{"compound": "AgSnSb", "space_group": "F-43m, #216", "method": "PET-OMat-S (machine-learned potential)", "volume [Å³ per atom]": 27}
{"compound": "Cu4Si", "space_group": "I4/m", "system": "+2.25% uniaxial strain along [001]", "method": "PET-MAD-S 1.6 (machine-learned potential)", "volume [Å³ per atom]": 12}
{"compound": "L11 PtCu", "system": "+1.5% (11-20) biaxial strain", "method": "r2SCAN", "volume [Å³ per atom]": 14}
{"compound": "KCuF2", "space_group": "R-3m", "method": "r2SCAN", "volume [Å³ per atom]": 20}
{"compound": "KAgSe", "space_group": "P63/mmc, #194", "method": "HSE06", "volume [Å³ per atom]": 28, "lab value": "KAgSe (P4/nmm): volume = 25.84 Å³/atom (diffraction)"}
{"compound": "lead tetroxide", "space_group": "Pbam, #55", "system": "+1.5% uniaxial strain parallel to [010]", "method": "LDA", "volume [Å³ per atom]": 16, "lab value": "unstrained Pb3O4 (P42/mbc): volume = 18.20 Å³/atom (293 K, diffraction)"}
{"compound": "MgGeAs2", "space_group": "I-42d", "system": "at 3 GPa", "method": "PET-OMat-S+D3(BJ) (machine-learned potential)", "volume [Å³ per atom]": 23}
{"compound": "ZnHg3Te4", "space_group": "P-43m, #215", "method": "r²SCAN50", "volume [Å³ per atom]": 32}
{"compound": "3C-carborundum", "method": "PBEsol", "volume [Å³ per atom]": 10, "lab value": "volume = 10.35 Å³/atom (diffraction)"}
{"compound": "Hf3Ge3N8", "space_group": "R-3m, #166", "method": "PBEsol", "volume [Å³ per atom]": 12}
{"compound": "B1 indium(II) selenide", "system": "+1% uniaxial strain parallel to [001]", "method": "rev-vdW-DF2", "volume [Å³ per atom]": 26}
{"compound": "NaLiZnSe2", "space_group": "P3m1, #156", "method": "WC", "volume [Å³ per atom]": 21}
{"compound": "HfTi4VN6", "space_group": "P3m1, #156", "method": "PBEsol", "volume [Å³ per atom]": 10}
{"compound": "antiperovskite Ca3SnO", "space_group": "Pm-3m, #221", "method": "PBEsol", "volume [Å³ per atom]": 22, "lab value": "volume = 22.59 Å³/atom (diffraction)"}
{"compound": "BaSrAgAuO4", "space_group": "P-1", "method": "AM05", "volume [Å³ per atom]": 17}
{"compound": "Hf2ScN", "space_group": "P63/mmc", "system": "-1.2% uniaxial strain along [11-20]", "method": "PET-OMAD-S (machine-learned potential)", "volume [Å³ per atom]": 17}
{"compound": "Co2RhNi3Mg6", "space_group": "Immm, #71", "system": "-1% (001) biaxial strain", "method": "PET-MAD-S 1.6 (machine-learned potential)", "volume [Å³ per atom]": 13}
{"compound": "Na2LiAg2AuC6", "space_group": "C2, #5", "method": "HISS", "volume [Å³ per atom]": 20}
{"compound": "Mg2CdZnO4", "space_group": "P-4m2, #115", "system": "+1% (001) biaxial strain", "method": "LDA", "volume [Å³ per atom]": 13}
{"compound": "VCrNi8", "space_group": "P4/m", "system": "+1.2% biaxial strain in the (001) plane", "method": "r2SCAN", "volume [Å³ per atom]": 11}
{"compound": "Pb4HgS2Se3", "space_group": "R3m, #160", "method": "PBEsol", "volume [Å³ per atom]": 34}
{"compound": "4H-germanium", "method": "SG4", "volume [Å³ per atom]": 23, "lab value": "Ge (Fd-3m): volume = 22.63 Å³/atom (298 K, diffraction)"}
{"compound": "Co4P4SeS3", "space_group": "R3", "method": "PBEsol", "volume [Å³ per atom]": 13}
{"compound": "Ir2RhAl3", "space_group": "Cmmm", "system": "+1% biaxial strain in the (001) plane", "method": "HSE06", "volume [Å³ per atom]": 13}